crystal; symmetry; case; theory; remark; volume per atom [Å³ per atom]; measured
intermetallic Ag6ZnSn; Pmm2; -; DFT (PBEsol); -; 17.1; -
intermetallic Li4NiHg2Sn; R3m; -; DFT (r2SCAN); -; 16.4; -
barium zirconium titanium oxide Ba3ZrTi2O9; Amm2; ε_biax = +1% in the (001) plane; rigid-ion Morse (force field); doubtful; 13.7; -
zinc-blende GaN; F-43m; -; DFT (r2SCAN); -; 11.4; GaN (P63mc): volume 11.52 Å³/atom (diffraction)
Hf2ZrBC2; P3m1; uniaxial strain ∥ [0001]: +2%; DFT (PBE); -; 13.3; -
PtBi2; P31m; -3% biaxial strain in the (0001) plane; DFT (PBE); -; 26.5; unstrained PtBi2 (Pa-3): volume 25.08 Å³/atom (diffraction)
titanium tantalum carbide TiTaC2; C2/m; uniaxial strain ∥ [001]: +1.5%; DFT (r2SCAN); -; 10.8; -
Co4NiSi10; Immm; at 8 GPa; SevenNet-0 (machine-learned potential); -; 12.4; -